First-principles data

HSE06@PBE predicts that ordered Sn0.75Si0.25O2 (R-3, No. 148) has a calculated largest gap near E_F of 2.584 eV and a calculated energy gap between occupied and unoccupied states of 2.584 eV.
DFT (PBEsol) gives Al-site Ge (GeAl) (site 1 of 3) in Al3B5N8 (Cm, No. 8) (1 out of 6) a calculated largest gap near E_F of 1.653 eV and a calculated energy gap between occupied and unoccupied states of 0.000 eV.
AM05 gives ordered AlP0.4As0.6 (R3m, No. 160) a calculated largest gap near E_F of 1.317 eV and a calculated energy gap between occupied and unoccupied states of 1.317 eV.
vdW-DF-cx gives Sn-site Sb (SbSn) in ordered Sn0.5Si0.5O2 (Cmmm, No. 65) (1 out of 4) a calculated largest gap near E_F of 1.212 eV and a calculated energy gap between occupied and unoccupied states of 0.000 eV.
HSE06@PBE gives O-site N (NO) in calcite-type InBO3 (16.7% N doping) a calculated largest gap near E_F of 2.429 eV, a calculated energy gap between occupied and unoccupied states of 2.429 eV, a total magnetic moment per cell of 1 μ_B and a maximum spin magnetic moment on a single atom of 0.295 μ_B. When undoped InBO3 (calcite type, R-3c) is measured, the band gap is 5.3 eV (powder).
r²SCAN0 gives InGa3Se3S (P3m1) a calculated largest gap near E_F of 2.595 eV and a calculated energy gap between occupied and unoccupied states of 2.595 eV.
HSE03 predicts that neutral Zr on the Sn site (ZrSn) (site 2 of 3) in Hf2ZrSn3N8 (P1, No. 1) (supercell of 28 atoms) has a calculated largest gap near E_F of 2.471 eV and a calculated energy gap between occupied and unoccupied states of 2.471 eV.
hybrid DFT (HSE06) predicts that neutral Si on the Ge site (SiGe) in ordered Si0.5Ge0.25Sn0.25 (R3m, No. 160) (supercell of 28 atoms) has a calculated largest gap near E_F of 0.665 eV and a calculated energy gap between occupied and unoccupied states of 0.665 eV.
HSEsol predicts that ordered In0.25Ga0.5Al0.25As (P-4m2, No. 115) has a calculated largest gap near E_F of 1.202 eV and a calculated energy gap between occupied and unoccupied states of 1.202 eV.
rev-vdW-DF2 gives MoSeTe (P-3m1) (under +1.2% of biaxial strain in the (0001) plane (on the ordered crystal's own axes)) a calculated largest gap near E_F of 0.388 eV and a calculated energy gap between occupied and unoccupied states of 0.388 eV.
rSCAN predicts that SiC4 (R3m, No. 160) has a calculated largest gap near E_F of 1.045 eV and a calculated energy gap between occupied and unoccupied states of 1.045 eV.
DFT (LDA) predicts that Al2Te3 (R3) has a calculated largest gap near E_F of 0.572 eV and a calculated energy gap between occupied and unoccupied states of 0.572 eV. Experimentally, Al2Te3 (phase not stated) has a band gap of 2.5 eV.
HSE03 gives a neutral vacant Al site (VAl) in zincblende AlP (supercell of 32 atoms) a calculated largest gap near E_F of 1.070 eV, a calculated energy gap between occupied and unoccupied states of 0.556 eV and a maximum spin magnetic moment on a single atom of 0.282 μ_B. In the lab, undoped AlP (F-43m) shows a band gap of 2.5 eV.
vdW-DF-cx gives S-site Cl (ClS) (site 1 of 6) in CdZn5S6 (P3m1, No. 156) (1 out of 18) a calculated largest gap near E_F of 1.410 eV and a calculated energy gap between occupied and unoccupied states of 0.000 eV.
DFT (PBEsol) gives Ni-site Fe (FeNi) in ilmenite NiTiO3 (R-3, No. 148) (12.5% Fe doping) (remark: not the ground state) a calculated largest gap near E_F of 0.661 eV and a calculated energy gap between occupied and unoccupied states of 0.000 eV.
hybrid DFT (HSE06) predicts that a neutral vacant As site (VAs) in ordered AlP0.6As0.4 (I-4m2, No. 119) (supercell of 50 atoms) (remark: doubtful) has a calculated largest gap near E_F of 0.803 eV.
HSE06@PBE gives O-site N (NO) (site 2 of 2) in ordered Ge0.5Si0.5O2 (C222_1, No. 20) (6.25% N doping) (remark: doubtful) a calculated largest gap near E_F of 3.004 eV.
HSE06@PBE gives neutral Ge on the Si site (GeSi) (site 2 of 4) in GeSi2N4 (Pm, No. 6) (supercell of 28 atoms) a calculated largest gap near E_F of 5.177 eV and a calculated energy gap between occupied and unoccupied states of 5.177 eV.
PBE0@PBE gives ordered InGa0.5Al0.5O3 (R3, No. 146) a calculated largest gap near E_F of 4.476 eV and a calculated energy gap between occupied and unoccupied states of 4.476 eV.
HSEsol gives Cu-site Zn (ZnCu) in Cs2CuNbSe4 (Fddd, No. 70) (16.7% Zn doping) a calculated largest gap near E_F of 1.684 eV, a calculated energy gap between occupied and unoccupied states of 0.675 eV, a total magnetic moment per cell of 1 μ_B and a maximum spin magnetic moment on a single atom of 0.307 μ_B.
HSE06+D3(BJ) gives a neutral vacant Si site (VSi) in β-Si3N4 (P6_3/m, No. 176) (supercell of 28 atoms) a calculated largest gap near E_F of 4.148 eV, a calculated energy gap between occupied and unoccupied states of 0.000 eV, a total magnetic moment per cell of 2.001 μ_B and a maximum spin magnetic moment on a single atom of 0.777 μ_B. Experiment gives undoped Si3N4 (amorphous) a band gap of 5.0 eV (stoichiometric).
DFT (LDA) gives CdZrN2 (R-3m, No. 166) a calculated largest gap near E_F of 1.690 eV and a calculated energy gap between occupied and unoccupied states of 1.690 eV.
HSE06@PBE predicts that Br-site S (SBr) in ordered LiBr0.75Cl0.25 (Pm-3m, No. 221) (1 out of 12) has a calculated largest gap near E_F of 4.098 eV, a calculated energy gap between occupied and unoccupied states of 1.737 eV, a total magnetic moment per cell of 1 μ_B and a maximum spin magnetic moment on a single atom of 0.396 μ_B.
HSE03 predicts that C-site B (BC) in CsCNS (Pnma, No. 62) (25% B doping) has a calculated largest gap near E_F of 3.586 eV, a calculated energy gap between occupied and unoccupied states of 1.111 eV, a total magnetic moment per cell of 1 μ_B and a maximum spin magnetic moment on a single atom of 0.449 μ_B.
hybrid DFT (HSE06) gives a 2D sheet of GeSb2Se2Te2 a calculated largest gap near E_F of 0.709 eV and a calculated energy gap between occupied and unoccupied states of 0.709 eV.
DFT (PBE) gives neutral H at an interstitial site (H_i) in orthorhombic BaTiO3 (supercell of 30 atoms) a calculated largest gap near E_F of 2.186 eV and a calculated energy gap between occupied and unoccupied states of 0.000 eV. When BaTiO3 (P4mm) is measured, the band gap is 3.2 eV (undoped).
PBEsol+D3(BJ) gives a neutral vacant As site (VAs) in zincblende AlAs (F-43m, No. 216) (supercell of 32 atoms) a calculated largest gap near E_F of 1.084 eV and a calculated energy gap between occupied and unoccupied states of 0.000 eV. When undoped AlAs (F-43m) is measured, the band gap is 2.16 eV (approximate).
r²SCAN0 predicts that MgAl2S4 (Pnma) has a calculated largest gap near E_F of 5.072 eV and a calculated energy gap between occupied and unoccupied states of 5.072 eV. Experiment gives MgAl2S4 (Pnma) a band gap of 4.14 eV (single crystal, 300 K, optical energy gap).
DFT (PBEsol) gives a neutral vacant Rb site (VRb) (next to 6 S) in Rb3InS3 (C2/m, No. 12) (supercell of 28 atoms) a calculated largest gap near E_F of 2.429 eV and a calculated energy gap between occupied and unoccupied states of 0.000 eV.
HSEsol predicts that HfZrO4 (P21/m) has a calculated largest gap near E_F of 5.883 eV and a calculated energy gap between occupied and unoccupied states of 5.883 eV.
PW91 predicts that a neutral vacant N site (VN) (site 1 of 2) in ordered Ga0.5Al0.5N (Pmc2_1, No. 26) (supercell of 32 atoms) has a calculated largest gap near E_F of 2.192 eV and a calculated energy gap between occupied and unoccupied states of 0.000 eV.
hybrid DFT (HSE06) gives ordered WS1.5Se0.5 (P3m1, No. 156) a calculated largest gap near E_F of 1.184 eV and a calculated energy gap between occupied and unoccupied states of 1.184 eV.